Q: What does LDA give for the (110) surface of Zr6C3O2 (space group C2/m) (14.1 Å film)?
A: The work function is 2.67 eV.

Q: What does GGA-PBEsol give for Nb2MoSi2 (space group P4/mbm)?
A: The energy of formation is -0.62 eV per atom.

Task: estimate the r²SCAN result for orthorhombic TaWMo2Ge4Si4 (space group Imm2, No. 44).
Answer: density of states within about 0.4 eV of the Fermi level 0.257 states/eV per atom and energy of mixing from WMoGe2Si2 and TaMoGe2Si2 in the Amm2 structure 3.298 meV/atom

Q: What does HSE give for wurtz-stannite Li2CdGeS4(010) (slab thickness = 13.6 Å)?
A: The calculated band gap is 3.62 eV.
Experimentally, bulk Li2CdGeS4 (Pmn21) has a band gap of 3.1 eV (powder, diffuse reflectance).

Q: What does r2SCAN+D3(BJ) give for a sheet of InSbTe3 (space group Pnma) (2 layers)?
A: The ionization potential is 5.10 eV.

Q: What does r²SCAN give for a Vac_Ir^{0} center in cubic IrRh7 (space group Fm-3m, No. 225) (in the rhodium-rich limit, using a cell of 32 atoms)?
A: The defect formation energy is 1.62 eV.

Q: What does mBEEF give for hexagonal U2OsAl3 (space group P63/mmc, No. 194)?
A: The calculated band gap is 0.00 eV.

Q: What does r²SCAN give for monoclinic Cu2Ag4Au2Al (space group Cm, No. 8)?
A: The energy of formation is -0.04 eV per atom.

Task: estimate the HSE12 result for orthorhombic BaCd2(110) (space group Imma, No. 74) (slab thickness = 11.0 Å).
Answer: density of states within about 0.2 eV of the Fermi level 0.615 states/eV per atom

Q: What does GGA-PBEsol give for a Vac_Te^{0} center (site 1 of 2) in monoclinic Y4SnPTe2 (space group P2/m, No. 10) (32-atom supercell, elemental reference states)?
A: The defect formation energy is 3.87 eV.

Task: estimate the HSE result for Ag2ZnSiSe2Te2 (space group Fmm2).
Answer: volume 27.3 Å³ per atom

Q: What does rev-vdW-DF2 give for hexagonal Ti3Ir2Zn3 (space group P-62m, No. 189)?
A: The density of states within about 0.2 eV of the Fermi level is 0.600 states/eV per atom.

Q: What does GGA-PBEsol give for hexagonal MoNi2(10-11) (space group P6/mmm, No. 191) (slab thickness = 10.2 Å)?
A: The work function is 4.88 eV.

Task: estimate the GGA-PBEsol result for an Au_Ge^{0} center (4-fold site) in tetragonal Ba2MgAu4Ge3 (space group P-4m2, No. 115) (30-atom supercell, elemental reference states).
Answer: defect formation energy 0.43 eV

Task: estimate the r²SCAN result for a Vac_Zn^{0} center in triclinic MgCd2ZnO4 (space group P1, No. 1) (32-atom supercell, elemental reference states).
Answer: defect formation energy 6.59 eV

Task: estimate the rVV10 result for a Br_Te center (site 1 of 3) in a sheet of Pt4S2Se3Te3 (substituted fraction x = 1/6) (remark: doubtful).
Answer: work function 4.38 eV

Q: What does MACE-MPA-0 (machine-learned potential) give for triclinic In2Al10P4Bi3As5 (space group P1, No. 1)?
A: The energy of formation is -0.29 eV per atom.

Task: estimate the SevenNet-0 (machine-learned potential) result for hexagonal La3Rh2Ga3 (space group P-62m, No. 189).
Answer: volume 23.9 Å³ per atom

Q: What does GGA-PBEsol give for orthorhombic Ca2MgSe3 (space group Immm, No. 71) (remark: without LO-TO splitting)?
A: The top optical phonon is 226 cm⁻¹.

Q: What does r²SCAN give for a neutral Ge vacancy in La2Mn2CGe2 (space group C2/m) (28-atom cell)?
A: The mean outward shift of the defect site's first shell of neighbours is -0.074 Å and the largest shift of a host atom is 0.344 Å.

Q: What does SCAN+rVV10 give for a Hf_Pd^{0} center in orthorhombic HfPdSi (space group Pnma, No. 62) (24-atom supercell, elemental reference states) (remark: doubtful: it includes the strain energy of another functional's geometry)?
A: The defect formation energy is 1.93 eV.

Q: What does r2SCAN+D3(BJ) give for a Vac_H^{0} center (site 3 of 5) in monoclinic C6NH6Br3 (space group P21/m, No. 11) (32-atom supercell)?
A: The mean outward shift of the defect site's first shell of neighbours is 0.078 Å and the largest shift of a host atom is 0.085 Å.

Q: What does r2SCAN+D3(BJ)-ATM give for a Cu_Pt center in monoclinic Sr2CaPt6PdB2 (space group C2/m, No. 12) (substituted fraction x = 1/18) (remark: doubtful: it includes the strain energy of another functional's geometry)?
A: The substitution energy is 1.26 eV.

Q: What does MACE-MPA-0+D3(BJ) (machine-learned potential) give for orthorhombic SnGeO3 (space group Cmcm, No. 63)?
A: The energy of formation is -1.59 eV per atom.

Q: What does r²SCAN give for V substituting for Nb (site 1 of 2) in TaNb2WCo12 (space group P3m1) (1 in 6)?
A: The density of states within about 0.4 eV of the Fermi level is 0.840 states/eV per atom.

Task: estimate the r²SCAN result for monoclinic In5N2As2Sb(010) (space group Cm, No. 8) (slab thickness = 6.0 Å).
Answer: mean distance to the nearest neighbour 2.342 Å, distance between the film's outermost nuclei 5.270 Å and shortest distance between two atoms 2.082 Å

Task: estimate the HSE result for a Va_V^{0} center (site 4 of 7) in orthorhombic V15Co (space group Cmmm, No. 65) (in the cobalt-rich limit, using a cell of 32 atoms) (remark: doubtful: it includes the strain energy of another functional's geometry).
Answer: defect formation energy 2.77 eV

Q: What does LDA give for a Vac_As^{0} center (next to 4 B) in monoclinic InB5P3As3 (space group Cm, No. 8) (36-atom supercell)?
A: The density of states within about 0.4 eV of the Fermi level is 0.175 states/eV per atom.

Q: What does BEEF-vdW give for tetragonal CoPdSi(100) (space group P4/nmm, No. 129) (slab thickness = 7.0 Å)?
A: The density of states within about 0.2 eV of the Fermi level is 0.875 states/eV per atom.

Q: What does DD-RSH-CAM give for S substituting for O (1-fold site) in Bi2SiO5 (space group Cmc21) (1 in 20)?
A: The calculated widest gap near the Fermi level is 4.357 eV and the calculated gap between filled and empty levels is 4.357 eV.

Task: estimate the GGA-PBEsol result for the (10-10) surface of La3Au2Ag3 (space group P-62m) (6.4 Å film) (remark: doubtful).
Answer: density of states within about 0.2 eV of the Fermi level 0.726 states/eV per atom

Task: estimate the r2SCAN-L result for a Sc_i^{0} center in tetragonal Mg2Sc3Hf (space group P4/mmm, No. 123) (24-atom supercell, elemental reference states) (remark: doubtful: it includes the strain energy of another functional's geometry).
Answer: defect formation energy 2.99 eV